Calculated properties

Within r2SCAN, Ge6SiO8 (P63mc) (remark: doubtful) is found to have a m_h* (harmonic average over directions) of 3.649 m₀. Within HSE06@PBE, Al2AsSbO8 (P222) (cell parameters taken from Al2AsPO8) is found to have a computed band gap E_g of 4.6 eV. ScPt3B (Pm-3m) was studied in r2SCAN, where its ΔE_f equals -0.7 eV atom⁻¹. Within LAK, AlGaPAs (Pmc21) (+1.2% shear deformation between [001] and [010]) is found to have a m_h* (harmonic average over directions) of 0.331 m₀. Zn3S2Te (I-4m2) (under biaxial strain of -4.5% in the (001) plane, other dimensions fixed) was studied in PBE, where its average nearest-neighbor distance equals 2.357 Å, its minimum first-shell distance around Zn equals 2.318 Å and its maximum first-shell bond length around zinc equals 2.547 Å. Within GW (G0W0 from LDA), 2H-tin(IV) sulfide is found to have a computed band gap E_g of 2.1 eV. Experimentally, it has a band gap of 2.25 eV (2H polytype, hexagonal layered, single crystal, 300 K, FTIR optical absorption). Within PBEsol, hexagonal niobium diboride ((0001) plane strained biaxially by -2.4%) is found to have a density of states within about 0.2 eV of the Fermi energy of 0.346 states/eV per atom, a mean carrier speed at the Fermi energy of 8.444 10⁵ m/s, a strain energy E_s of 19.76 meV atom⁻¹ and an average of the two in-plane principal stresses (tension taken as positive) of -14.22 GPa. Within MACE-MPA-0 (machine-learned potential), In2Al2P3Sb (Pm) is found to have a ΔE_f of -0.3 eV atom⁻¹.